Simulation summary

KF in Fm-3m, No. 225 ((111) in-plane biaxial strain of +1.6%) was studied in PBEsol (remark: without LO-TO splitting), where its highest zone-center phonon frequency equals 176 cm-1. Measurements on unstrained KF (Fm-3m) find a highest zone-centre phonon of 185.8 cm⁻¹.

SnGeO4 in Pmmm (+4.5% uniaxial strain along [100], other dimensions held) was studied in PBEsol (remark: without LO-TO splitting), where its highest zone-center phonon frequency equals 780 cm-1.

CoRhFeSi in F-43m, No. 216 was studied in HSE06 (remark: without LO-TO splitting), where its highest zone-center phonon frequency equals 288 cm-1.

L12 Al3Zr in Pm-3m, No. 221 (at 12 GPa) was studied in LDA (remark: without LO-TO splitting), where its highest zone-center phonon frequency equals 385 cm-1.

Within PBEsol+D3, ordered Ba0.5Sr0.5Te in R-3m, No. 166 (ε_[11-20] = +3%, uniaxial) (remark: without LO-TO splitting) is found to have a highest zone-center phonon frequency of 138 cm-1.

Within LDA, merenskyite (PdTe2) ([0001] axis strained by -2.25%, remaining dimensions unchanged) (remark: without LO-TO splitting) is found to have a highest zone-center phonon frequency of 192 cm-1.

Rh5Ta3 in Cmmm, No. 65 was studied in PBEsol (remark: without LO-TO splitting), where its highest zone-center phonon frequency equals 214 cm-1.

AlSnRbF6 in P1, No. 1 (at the lattice parameters of CsSnAlF6) was studied in r²SCAN (remark: doubtful; without LO-TO splitting), where its highest zone-center phonon frequency equals 634 cm-1.

rocksalt ZrN ((111) in-plane biaxial strain of -2.4%) was studied in HSE06 (remark: without LO-TO splitting), where its highest zone-center phonon frequency equals 536 cm-1.

Within HSE06+D3(BJ), HfSn2S6 in R-3 (at 1 GPa) (remark: without LO-TO splitting) is found to have a highest zone-center phonon frequency of 348 cm-1.

Within PET-OMat-S (machine-learned potential), In4BAs4Sb in R3m, No. 160 (remark: without LO-TO splitting) is found to have a highest zone-center phonon frequency of 570 cm-1.

AlIn2N3 in P3m1, No. 156 (at 5 GPa) was studied in PBEsol (remark: without LO-TO splitting), where its highest zone-center phonon frequency equals 763 cm-1.

Within r²SCAN, Pb4SnS3Se2 in Imm2 (-2% biaxial strain in the (100) plane) (remark: without LO-TO splitting) is found to have a highest zone-center phonon frequency of 221 cm-1.

AgZnTa in P4/nmm, No. 129 was studied in PET-OMat-S (machine-learned potential) (remark: without LO-TO splitting), where its highest zone-center phonon frequency equals 180 cm-1.

Within PET-OMat-S (machine-learned potential), Rh5Mg in R32, No. 155 ((0001) in-plane biaxial strain of +2.4%) (remark: without LO-TO splitting) is found to have a highest zone-center phonon frequency of 316 cm-1.

Within r²SCAN, AgRhWV in Pmmm, No. 47 (remark: without LO-TO splitting) is found to have a highest zone-center phonon frequency of 243 cm-1.